DFT results

## Cd4HgSeTe4 [I-4], uniaxial strain ∥ [110]: +2.4%
hybrid DFT (HSE06) results
lowest optical phonon at the zone centre (negative if imaginary): 34.64 cm⁻¹

## platinum boride Pt3B [P6_322]
SCAN results
density of states within about 0.2 eV of the Fermi level: 0.350 states/eV per atom

## WPtRh intermetallic [P4/nmm]
DFT (LDA) results
density of states within about 0.2 eV of the Fermi level: 1.140 states/eV per atom

## rubidium sodium oxide RbNaO [R-3m]
DFT (PBEsol) results
remark: doubtful: it relaxed to a cell whose proportions differ from the given one's by over 8%
lowest optical phonon at the zone centre (negative if imaginary): 54.56 cm⁻¹
mean lattice thermal conductivity at 300 K: 2.335 W/(m K)
lattice thermal conductivity across the c axis at 300 K: 3.420 W/(m K)
mean lattice thermal conductivity at 300 K with a single isotope of each element: 2.338 W/(m K)
mean electronic relative permittivity: 4.987
long-wavelength refractive index (mean over directions): 2.233

## BaPbBO3Br [P3], -2.4% biaxial strain in the (0001) plane
DFT (PBEsol) results
remark: without LO-TO splitting
highest zone-center phonon frequency: 1229 cm⁻¹

## TaWMo4 [Cmmm]
DFT (PBEsol) results
bulk modulus: 277 GPa

## TiSi6C7 [R3m]
DFT (PBEsol) results
formation energy: -0.2 eV per atom

## K2Mg2PSb [P4mm]
DFT (r2SCAN) results
remark: doubtful
hole mass (harmonic mean over directions): 0.602 m_e

## barium magnesium zirconium selenide BaMgZrSe4 [P4/nbm]
DFT (PBEsol) results
elastic constant C13: 12.17 GPa
elastic constant C33: 68.22 GPa
elastic constant C44: 7.78 GPa
Poisson's ratio (Hill average): 0.300
longitudinal speed of sound in a polycrystal: 3.063 km/s
transverse speed of sound in a polycrystal: 1.638 km/s

## TaTiSiC3 [P3m1]
optB88-vdW results
volume: 13 Å³ per atom

## Nb2FeNiSn2 intermetallic [I-42d]
DFT (r2SCAN) results
volume: 18 Å³ per atom

## hcp Fe [P63/mmc]
DFT (r2SCAN) results
volume: 10 Å³ per atom
expt.: Fe (Im-3m): volume 11.70 Å³/atom (8 K, diffraction)

## EuIn2O4I [P4/mmm]
LDA+U+SOC results
net magnetic moment: 0.7 μB per atom

## Hf2WRu intermetallic [P4/mmm]
DFT (PBEsol) results
volume: 17 Å³ per atom

## Ca4Cu3AuGa2 intermetallic [Cm], biaxially strained by +2% in the (001) plane, cell otherwise fixed
hybrid DFT (HSE06) results
density of states within about 0.2 eV of the Fermi level: 0.365 states/eV per atom
energy relative to the unstrained cell: 6.470 meV/atom
mean in-plane stress, positive in tension: 2.244 GPa

## CsRbSbF5 [Amm2], +0.8% biaxial strain parallel to (100)
DFT (r2SCAN) results
lattice constant a: 6.920 Å
lattice constant b: 6.609 Å
lattice constant c: 14.27 Å
density: 4.428 g/cm³
mean distance to the nearest neighbour: 2.275 Å
shortest distance from Rb to its first shell of neighbours: 2.794 Å

## Ba2CaTe3 [P-3m1]
PET-OMAD-S (machine-learned potential) results
bulk modulus: 34 GPa

## SrPdSn3 intermetallic [I4mm]
AM05 results
formation energy: -0.6 eV per atom

## titanium germanide Ti3Ge [Pm-3m]
DFT (PBEsol) results
volume: 16 Å³ per atom

## Ta4AuC2P [P-6m2]
PET-OMat-S (machine-learned potential) results
bulk modulus: 212 GPa

## Na2MoO2Te2 [C2/c]
HISS results
mean electron effective mass: 2.48 electron masses

## ZnCd3SSe2Te [Cm], +1% uniaxial strain along [010]
PET-OMat-S (machine-learned potential) results
lowest optical phonon at the zone centre (negative if imaginary): 33.11 cm⁻¹

## CGe7 [Pmm2]
PET-OMat-S (machine-learned potential) results
bulk modulus: 69 GPa

## NbAu intermetallic [Pmma]
hybrid DFT (HSE06) results
calculated band gap: 0.0 eV